DFT results

- Ag4ICl3 in #221: evGW0@PBEsol calculated Eg 1.87 eV
- Zn2SeS in #115, periodic 3/3 multilayer: vdW-DF-cx calculated Eg 1.50 eV
- ZrOsSi in #189: r²SCAN+SOC calculated Eg 0.00 eV; vs experiment: ZrOsSi (Pnma): band gap = 0 eV (a metal, no gap)
- Zn4SSe2Te in Pmm2: mBJ calculated Eg 2.36 eV
- InSb in #136: M06-2X calculated Eg 2.84 eV; vs experiment: InSb (sphalerite, F-43m): band gap = 0.17 eV (300 K, direct)
- HfZr2SSe5 in #8: B3PW91 calculated Eg 1.56 eV
- Zr2Co in #139, lattice fixed to that of Ti2Co: HSE calculated Eg 0.00 eV; vs experiment: unstrained Zr2Co (I4/mcm): band gap = 0 eV (a metal, no gap)
- Ga2AlSb3 in #119, uniaxially strained by +3.6% along [100]: DFT-LDA (remark: doubtful: the gap is so narrow that the bands may be crossed or inverted) calculated Eg 0.07 eV
- AlSb: LDA (VWN) calculated Eg 1.17 eV; vs experiment: band gap = 1.58 eV (indirect)
- NaLiSrSe2 in #156: r²SCAN+rVV10 calculated Eg 3.35 eV
- Sr4SnAs in Cmcm: HSE calculated Eg 0.00 eV
- PtAu3 in #12: HISS calculated Eg 0.00 eV